DFT results

formula	symmetry	system	method	remark	result	experimental value
ZrO2	P42/nmc	(101) surface, 8.8 Å film	HSE06	-	conduction band minimum below the vacuum level 2.5 eV	ZrO2 (phase not stated): electron affinity 2.5 eV
ZnAl2S4	Fd-3m	neutral Al vacancy, 28-atom cell, from the pure elements	PBEsol	-	E_f 6.3 eV	-
Mo1 Se2 Te2 W1	Cm	ultrathin sheet, 1 layer	HSE06@PBE	-	calculated band-gap energy 1.8 eV	-
Cr3 S1 Ti3	Cm	(010) slab, 3.8 Å film	PBE	doubtful	work function 3.1 eV	-
spinel MgIn2O4	Fd-3m	neutral O vacancy, 28-atom cell, from the pure elements	PBEsol	-	E_f 4.4 eV	-
Al2 N1 P1	P3m1	(112̄0) slab, 8.7 Å film	HSE06	-	valence band maximum below the vacuum level 5.5 eV	-
orthorhombic ZnSiN₂	Pna2₁	(100) slab, 5.2 Å film	HSE06@PBE	-	calculated band-gap energy 3.6 eV	-
Sn2SiGeO8	P1	-	PBEsol	-	average bond length from Ge to its 4 closest atoms 1.748 Å	-
Mn1 P1 V1	P4/nmm	-	PBE	-	near-Fermi-level density of states (DOS, window half-width ≈ 0.2 eV) 0.771 states/eV per atom; spin polarisation near the Fermi level -28.81 %; largest local magnetic moment (spin contribution) 1.484 Bohr magnetons	-
Bi3 Sb1 Te6	Pm	ultrathin sheet, 1 layer	PBE+D3(BJ)	-	formation energy from the elements -0.1 eV/atom	-
C40 WSi₂	-	(0001) slab, 11.1 Å film	r2SCAN+D3(BJ)	-	surface formation energy 2.5 J m⁻²	-
F6 K1 Rb1 Zn2	Fm3̄m	-	PBE	-	electron effective mass m* 0.43 m_0	-
CdI2-type MgI₂	P3̄m1	ultrathin sheet, 3 layers	HSE06@PBE	-	valence band maximum below the vacuum level 7.0 eV	-
C2 Li1 Na1	Imm2	beryllium replacing lithium, 1 in 8	PBE	-	total magnetic moment per cell 1 Bohr magnetons; largest local magnetic moment (spin contribution) 0.066 Bohr magnetons	-
Ge1 P1	-	silicon replacing phosphorus (site 1 of 3) in a sheet, 1 in 18	PBE	doubtful	conduction band minimum below the vacuum level 5.3 eV	-
S1 Te1 Zn2	R3m	indium replacing zinc (next to 3 S and 1 Te), 1 in 14	PET-OMat-S (machine-learned potential)	-	substitution energy 0.7 eV	-
wurtzite MgTe	-	-	PBE	-	a-axis length 4.608 Å; c lattice constant 7.498 Å	a = 4.54, c = 7.39 Å (wurtzite, 298 K)
Hf2 O8 Si1 Ti1	Imm2	-	HSE06	doubtful: it includes the strain energy of another functional's geometry	excess enthalpy over a mechanical mixture of Immm TiSi₃O₈ and Immm Hf₃TiO₈ 64.21 meV/atom	-
Cd2 Se4 Te1 Zn3	Imm2	-	PET-MAD-S 1.6 (machine-learned potential)	-	bulk modulus K 52 GPa	-
Si4 Ti1 W1	F222	neutral tungsten-site vacancy, 36-atom cell	PBE	-	near-Fermi-level density of states (DOS, window half-width ≈ 0.4 eV) 0.352 states/eV per atom	-
InGaSe2	P3m1	sheet, 2 layers	PBE+D3(BJ)	-	mean nearest-neighbour distance 2.573 Å; thickness excluding van der Waals radii 13.32 Å; mean layer spacing 8.077 Å	-
α-SnSe	Pnma	ultrathin sheet, 2 layers	rev-vdW-DF2	-	calculated band-gap energy 0.8 eV	SnSe (alpha phase monolayer, staggered black-phosphorus type, Pnma): band gap 2.12 eV (monolayer, film, 4.2 K, scanning tunneling spectroscopy)
Ge1 S4 Si1	I4̄	boron replacing germanium, 1 in 5	PBE	-	a-axis length 5.621 Å; c lattice constant 8.882 Å; average of the 4 shortest interatomic distances from the doping site 1.941 Å; volumetric strain based on volume per atom -3.836 %	-
zinc-blende AlP	F-43m	neutral P vacancy, 54-atom cell	r2SCAN	doubtful: the moment doesn't fit the electron count, so bands are partly filled on this k-mesh	total magnetic moment per cell 0.746 Bohr magnetons; largest local magnetic moment (spin contribution) 0.038 Bohr magnetons	-
zabuyelite (Li2CO3)	C2/c	(001) surface, 8.4 Å film	PBE0@PBE	-	conduction band minimum below the vacuum level 0.4 eV	-
LiTi2S4	Fd-3m	neutral Ti-on-Li antisite, 28-atom cell	PBEsol	-	mean outward relaxation of the nearest neighbours around the defect -0.021 Å; maximum host-atom displacement Δr_max 0.218 Å	-
Al1 As3 Ga1 In1	Imm2	(010) slab, 6.2 Å film	LDA	-	conduction band minimum below the vacuum level 4.9 eV	-
As1 Ni1 Se1	P2₁3	neutral nickel-on-arsenic antisite defect, 24-atom cell	PBE	doubtful	total magnetic moment per cell 0.292 Bohr magnetons; largest local magnetic moment (spin contribution) 0.186 Bohr magnetons	-
β-Ga₂O₃	-	(100) slab, 6.0 Å film	PBE	-	valence band maximum below the vacuum level 7.0 eV	-
Y2TaNbO8	C2	Lu substituting for Y (site 1 of 2), 1 in 4	PBE	-	calculated widest band gap in the vicinity of the Fermi level 3.655 eV; calculated electronic gap between occupied and empty levels 3.655 eV	-
Cl6 Pb1 Sn1	C2	-	HSE06@PBE	-	calculated band-gap energy 3.3 eV	-
B2 AlCo	Pm3̄m	-	r2SCAN	-	calculated band-gap energy 0.0 eV	band gap 0 eV (metallic, no gap)